Within PBE0@PBE, HfPtS4 in P2/m (+2% biaxial strain in the (100) plane) is found to have a calculated minimum direct band gap of 2.448 eV.
Mg2CdZn3O6 in Cm (-2.25% uniaxial strain along [001], other dimensions held) was studied in DFT (r2SCAN), where its calculated minimum direct band gap equals 1.671 eV.
Within HSE06@PBE, Na2HgI4 in I-4 (+1% biaxial strain in the (001) plane) is found to have a calculated minimum direct band gap of 3.212 eV.
Within GLLB-SC, monoclinic CdZn3O4 in Cm, no. 8 (-1% [100] uniaxial strain) is found to have a calculated minimum direct band gap of 1.673 eV. In the lab, CdZn3O4 (alloy, P63mc) shows a band gap of 2.46 eV (film, near-band-edge luminescence).
orthorhombic W3MoSe6Te2 in Pmm2, no. 25 (-2% [001] uniaxial strain) was studied in HSE06@PBE, where its calculated minimum direct band gap equals 1.329 eV.
rhombohedral InAlSb2 in R3m, no. 160 (-2% [0001] uniaxial strain) was studied in DFT (PBEsol), where its calculated minimum direct band gap equals 0.277 eV.
Ge4SSe3 in Pm (-2.25% uniaxial strain along [010]) was studied in HSE06@PBE (remark: doubtful: the step to a band edge, which was taken from another method's bands, may not hold here), where its calculated minimum direct band gap equals 1.411 eV.
Within GW (G0W0 from PBE), tetragonal HfGeO4 (hafnium germanate) in P-4m2, no. 115 (20 GPa) is found to have a calculated minimum direct band gap of 2.575 eV.
Within PBE0@PBE, Al2ZrO5 in Cmcm (+2.25% shear strain between [100] and [001]) is found to have a calculated minimum direct band gap of 7.682 eV.
rhombohedral Hf3Si3N8 in R3, no. 146 was studied in HSE06@PBE, where its calculated minimum direct band gap equals 4.127 eV.
Within DFT (r2SCAN), monoclinic InGa2AlSb4 in Cm, no. 8 (remark: doubtful: the gap is so narrow that the bands may be crossed or inverted) is found to have a calculated minimum direct band gap of 0.092 eV.
Within DFT (LDA), a 2D sheet of MoSe2 (molybdenum diselenide) is found to have a calculated minimum direct band gap of 1.632 eV.
trigonal Na3LiS4 in P3m1, no. 156 ((0001)-plane biaxial strain: +2%) was studied in r2SCAN0, where its calculated minimum direct band gap equals 3.419 eV.
Within GW (G0W0 from PBEsol), tetragonal CdZnS2 in P-4m2, no. 115 is found to have a calculated minimum direct band gap of 2.356 eV.
Within DFT (PBE), a 2D sheet of HfSnSeS3 (-0.8% in-plane uniaxial strain perpendicular to the shortest lattice vector) is found to have a calculated minimum direct band gap of 0.239 eV.
Within HSE03, zinc-blende SiGe in F-43m is found to have a calculated minimum direct band gap of 2.322 eV.
zinc-blende ZnSe in F-43m was studied in PW91, where its calculated minimum direct band gap equals 1.101 eV. In experiments on ZnSe (F-43m), the band gap is 2.7 eV (bulk).
Within DFT (LDA), elpasolite Rb2NaScF6 is found to have a calculated minimum direct band gap of 7.237 eV.
monoclinic GeSi2O6 in C2, no. 5 (+2.4% [001] uniaxial strain) was studied in HSE06@PBE, where its calculated minimum direct band gap equals 6.826 eV.
Within PBE+D3(BJ), trigonal Cd2HgZn3S6 in P3m1, no. 156 is found to have a calculated minimum direct band gap of 0.766 eV.
rhombohedral In2Al2P3As in R3m, no. 160 was studied in DFT (PBEsol), where its calculated minimum direct band gap equals 0.800 eV.
cubic diamond (carbon) (+3% (001) biaxial strain, out-of-plane dimension fixed) was studied in hybrid DFT (HSE06), where its calculated minimum direct band gap equals 6.317 eV. As measured, unstrained C (diamond, Fd-3m) has a smallest direct gap of 7.0 eV (approximate, optical spectrum threshold).
Within BLYP, a 2D sheet of In2SeS (biaxial in-plane strain ε = -1.2%) is found to have a calculated minimum direct band gap of 1.316 eV.
monoclinic In2GaAl3N6 in Cm, no. 8 ((001)-plane biaxial strain: -1.5%) was studied in HSE06@PBE, where its calculated minimum direct band gap equals 2.927 eV.